First-principles data

tetragonal intermetallic LaZnIn3 [I4mm, #107]
functional: r2SCAN+rVV10
mean atomic volume: 25 Å³/atom

tetragonal Be15Cu8Ga8PdTe32 [P-4, #81]
functional: HSEsol
mean atomic volume: 24 Å³/atom

fluorite CdF2 [Fm-3m, #225]
functional: r2SCAN+rVV10
mean atomic volume: 13 Å³/atom
experimental value: volume 13.03 Å³/atom (diffraction)

monoclinic Ca8Ti15SnO40 (calcium titanium tin oxide) [Cm, #8]
functional: r2SCANh
mean atomic volume: 13 Å³/atom

orthorhombic Fe5Ni6Ge (iron nickel germanide) [Immm, #71]
functional: DFT-r2SCAN
mean atomic volume: 11 Å³/atom

diopside (CaMgO6Si2)
functional: r2SCAN+rVV10
mean atomic volume: 11 Å³/atom
experimental value: volume 10.97 Å³/atom (diffraction)

triclinic AgNb4O32P8Rb3 [P1, #1]
functional: DFT-HSE06
mean atomic volume: 17 Å³/atom

Zn4BeS5 [I-4m2]
functional: DFT-r2SCAN
mean atomic volume: 18 Å³/atom

LaInO [P4/nmm]
functional: DFT-r2SCAN
mean atomic volume: 24 Å³/atom

GaInO3 II
functional: HSE06+D3
mean atomic volume: 11 Å³/atom
experimental value: volume 11.42 Å³/atom (diffraction)

hexagonal Zr5Al3N (zirconium aluminum nitride) [P63/mcm, #193]
functional: DFT-r2SCAN
mean atomic volume: 18 Å³/atom

orthorhombic intermetallic Dy2ThRu [Pnma, #62]
functional: DFT-r2SCAN
mean atomic volume: 27 Å³/atom

orthorhombic intermetallic LaCu [Cmcm, #63], non-spin-polarized
functional: DFT-r2SCAN
mean atomic volume: 25 Å³/atom

tetragonal Al2SiTe [I-42d, #122]
functional: HSEsol
mean atomic volume: 26 Å³/atom

cubic ErAlF6 (erbium aluminum fluoride) [Fm-3m, #225]
functional: r2SCAN+rVV10
mean atomic volume: 15 Å³/atom

rhombohedral Y3O (yttrium oxide) [R-3c, #167]
functional: DFT-r2SCAN
mean atomic volume: 23 Å³/atom

CaAu6Bi2 [P3m1]
functional: DFT-r2SCAN
mean atomic volume: 21 Å³/atom

trigonal Zr2N (zirconium nitride) [P-31m, #162]
functional: DFT-r2SCAN
mean atomic volume: 16 Å³/atom

trigonal Ru16N (ruthenium nitride) [P-3m1, #164], non-spin-polarized
functional: DFT-r2SCAN
mean atomic volume: 13 Å³/atom

Ta2VC3 [P-3m1]
functional: DFT-r2SCAN
mean atomic volume: 10 Å³/atom

tetragonal CuZn2AlS4 (copper zinc aluminum sulfide) [I-42m, #121]
functional: r2SCAN+rVV10
mean atomic volume: 19 Å³/atom

rhombohedral Ra3Lu4O9 (radium lutetium oxide) [R-3, #148]
functional: r2SCAN+rVV10
mean atomic volume: 16 Å³/atom

cubic AcTe (actinium telluride) [Fm-3m, #225]
functional: r2SCAN+rVV10
mean atomic volume: 37 Å³/atom

monoclinic N3PSi [P21, #4]
functional: DFT-r2SCAN
mean atomic volume: 11 Å³/atom